Calculated properties

PBEsol predicts that the S_C defect in Cr23C6 (Fm-3m, #225) (1 of 6 replaced) has a density of states within about 0.4 eV of the Fermi level of 0.893 states/eV per atom.
PBEsol gives the F_O defect (4-fold site) in RbScSe2O6 (P6_3mc, #186) (1 of 24 replaced) (remark: doubtful) a calculated widest gap near the Fermi level of 1.760 eV. Experiment gives undoped RbScSe2O6 (P63mc) an optical gap of 4.9 eV (298 K, UV-vis diffuse reflectance).
PET-OMAD-S (machine-learned potential) predicts that the (110) surface of MgZrPtPd (F-43m) (11.4 Å film) has a surface energy of 1.35 J/m².
PBEsol gives a (10-10) slab of Ti2Sn (around 8 Å in thickness) a work function of 4.23 eV.
r²SCAN+D3(BJ) gives the Zn_Ga defect (site 2 of 4) in Ga4Te3S (P-3m1, #164) (1 of 24 replaced) a substitution energy of 0.69 eV.
TPSS predicts that the P_Te defect (next to 6 Sn) in PbSnSeTe (R-3m, #166) (1 of 8 replaced) (remark: doubtful: it includes the strain energy of another functional's geometry) has a substitution energy of 1.15 eV.
PET-OMat-S (machine-learned potential) predicts that Sr2IrGa2 (C2/m, #12) has a shear modulus (Hill average) of 15.63 GPa, a Young's modulus (Hill average) of 41.35 GPa, a Poisson's ratio (Hill average) of 0.323, a longitudinal speed of sound in a polycrystal of 3.056 km/s, a transverse speed of sound in a polycrystal of 1.563 km/s and an elastic Debye temperature of 175.2 K.
r2SCAN predicts that cubic perovskite strontium ferrate(IV) (Pm-3m, #221) has a lattice constant a of 3.829 Å, a density of 5.665 g/cm³, a mean distance to the nearest neighbour of 2.073 Å and a mean distance from Fe to its 6 nearest neighbours of 1.914 Å. In the lab, SrFeO3 (Pm-3m) shows a = 3.869 Å (perovskite, cubic or pseudocubic perovskite cell) and a density of 5.488 g/cm³ (perovskite, from unit-cell volume).